DFT results

crystal	space group	case	method	result	measured
B2CTe	P3m1	-	rev-vdW-DF2	unit-cell edge length a 3.071 angstrom; c-axis length 6.236 angstrom; density 5.255 g/cm3; mean nearest-neighbor separation 1.803 angstrom; average interlayer spacing 6.236 angstrom	-
Fe<sub>3</sub>NiB<sub>2</sub>	Cmcm, #63	substitutional silver on the nickel site, substituted fraction x = 1/4	GGA-PBEsol	unit-cell edge length a 7.093 angstrom; b 7.186 angstrom; c-axis length 4.199 angstrom; average distance from the dopant site to its 15 nearest neighbors 2.540 angstrom; change in average atomic volume 3.396 %	-
Mo<sub>2</sub>SSe<sub>2</sub>Te	P3m1, #156	-	PBE+D3(BJ)	unit-cell edge length a 3.293 angstrom; c-axis length 12.80 angstrom	-
In<sub>3</sub>GaAs<sub>4</sub>	R3m, #160	substitutional phosphorus on the arsenic site (site 4 of 4), substituted fraction x = 1/16	r²SCAN	unit-cell edge length a 4.236 angstrom; c-axis length 41.52 angstrom; average distance from the dopant site to its 4 nearest neighbors 2.516 angstrom; change in average atomic volume -0.688 %	-
HfZrTi2Si8	Cm	Ta substituting for Ti, 1 in 4	r²SCAN	unit-cell edge length a 7.196 angstrom; b 7.227 angstrom; c-axis length 7.330 angstrom; average distance from the dopant site to its 10 nearest neighbors 2.699 angstrom; change in average atomic volume 0.412 %	-
tetragonal lanthanum dicarbide	I4/mmm, #139	substitutional yttrium on the lanthanum site, substituted fraction x = 1/8	GGA-PBE	unit-cell edge length a 3.917 angstrom; c-axis length 6.527 angstrom; average distance from the dopant site to its 10 nearest neighbors 2.725 angstrom; change in average atomic volume -2.279 %	-
WO<sub>3</sub> (tungsten trioxide)	Cmcm, #63	substitutional niobium on the tungsten site, 25% Nb-doped	GGA-PBEsol	unit-cell edge length a 5.471 angstrom; b 5.477 angstrom; c-axis length 7.585 angstrom; average distance from the dopant site to its 6 nearest neighbors 1.968 angstrom; change in average atomic volume 1.684 %	-
Hf<sub>3</sub>N<sub>4</sub> (hafnium(IV) nitride)	I4<sub>1</sub>/amd, #141	substitutional bismuth on the hafnium site (4-fold site), substituted fraction x = 1/12	GGA-PBEsol	unit-cell edge length a 6.400 angstrom; c-axis length 9.026 angstrom; average distance from the dopant site to its 4 nearest neighbors 2.201 angstrom; change in average atomic volume 1.958 %	-
LiYAlSi<sub>2</sub>	Imm2, #44	-	GGA-PBE	unit-cell edge length a 4.031 angstrom; b 5.559 angstrom; c-axis length 8.557 angstrom; density 3.100 g/cm3; mean nearest-neighbor separation 2.650 angstrom; minimum atomic pair distance r<sub>min</sub> 2.396 angstrom	-
TiSn<sub>4</sub>S<sub>10</sub>	-	substitutional chlorine on the sulfur site (site 1 of 5) in a sheet, 10% Cl-doped	GGA-PBEsol	unit-cell edge length a 3.592 angstrom; b 31.96 angstrom; vertical distance between the top and bottom atoms 3.024 angstrom; average distance from the dopant site to its 3 nearest neighbors 2.648 angstrom; per-atom area change ΔA/A<sub>0</sub> 2.057 %	-
zinc-blende SiGe	F-43m, #216	-	GGA-PBEsol	unit-cell edge length a 5.539 angstrom	-
LaScNb<sub>2</sub>O<sub>8</sub>	I-4, #82	-	GGA-PBE	unit-cell edge length a 5.246 angstrom; c-axis length 11.15 angstrom; density 5.387 g/cm3; mean nearest-neighbor separation 1.962 angstrom; average distance from Nb to its 4 nearest neighbors 1.882 angstrom	-
Sc<sub>2</sub>InAlN<sub>4</sub>	P2/m, #10	substitutional strontium on the scandium site (site 1 of 2), at a (001) biaxial strain of -0.5% (ordered structure's axes), site fraction 1/8	LDA	unit-cell edge length a 5.281 angstrom; b 3.118 angstrom; c-axis length 5.511 angstrom; average distance from the dopant site to its 6 nearest neighbors 2.310 angstrom; change in average atomic volume 1.649 %	-
rock-salt TiN	Fm-3m	C substituting for N, 1 in 16	GGA-PBEsol	unit-cell edge length a 4.210 angstrom; average distance from the dopant site to its 6 nearest neighbors 2.090 angstrom; change in average atomic volume 0.402 %	-
MgSiN<sub>2</sub> (magnesium silicon nitride)	P3m1, #156	-	GGA-PBEsol	unit-cell edge length a 3.084 angstrom; c-axis length 5.272 angstrom	-
MAX-phase Ti<sub>2</sub>AlN	-	-	GGA-PBEsol	unit-cell edge length a 2.963 angstrom; c-axis length 13.54 angstrom	a = 2.989, c = 13.614 Å (powder)
PtSeTe	P3m1, #156	substitutional aluminum on the platinum site, substituted fraction x = 1/9	rev-vdW-DF2	unit-cell edge length a 3.917 angstrom; c-axis length 5.168 angstrom; average distance from the dopant site to its 6 nearest neighbors 2.649 angstrom; change in average atomic volume 1.003 %	-
A15 trimolybdenum silicide	-	substitutional tungsten on the molybdenum site, 8.33% W-doped	GGA-PBEsol	unit-cell edge length a 4.867 angstrom; average distance from the dopant site to its 14 nearest neighbors 2.827 angstrom; change in average atomic volume 0.266 %	-
Zr<sub>2</sub>CSi	Pmc2<sub>1</sub>, #26	-	r²SCAN	unit-cell edge length a 3.416 angstrom; b 5.066 angstrom; c-axis length 6.780 angstrom; density 6.300 g/cm3; mean nearest-neighbor separation 2.365 angstrom; average distance from Zr to its 7 nearest neighbors 2.647 angstrom	-
Ni4GeSi3	Pmm2	As substituting for Si (next to 6 Ni and 4 Si), 8.33% As	r²SCAN	unit-cell edge length a 3.200 angstrom; b 6.363 angstrom; c-axis length 4.689 angstrom; average distance from the dopant site to its 10 nearest neighbors 2.534 angstrom; change in average atomic volume 1.313 %	-
In2AlSb3	P3m1	-	GGA-PBEsol	unit-cell edge length a 4.521 angstrom; c-axis length 11.05 angstrom; density 5.280 g/cm3; mean nearest-neighbor separation 2.735 angstrom; minimum atomic pair distance r<sub>min</sub> 2.656 angstrom	-
Al4As3Sb	Pmm2	Te substituting for Sb, 1 in 4	r²SCAN	unit-cell edge length a 4.092 angstrom; b 8.206 angstrom; c-axis length 5.798 angstrom; average distance from the dopant site to its 4 nearest neighbors 2.730 angstrom; change in average atomic volume -0.292 %	-
La2Si2O7	P21/m	Bi substituting for Si (site 2 of 2), 12.5% Bi	r²SCAN	unit-cell edge length a 5.159 angstrom; b 8.784 angstrom; c-axis length 7.599 angstrom; average distance from the dopant site to its 4 nearest neighbors 2.083 angstrom; change in average atomic volume 1.738 %	-
EuGaAl<sub>2</sub>As	P3m1, #156	-	GGA-PBEsol	unit-cell edge length a 4.225 angstrom; c-axis length 6.980 angstrom	-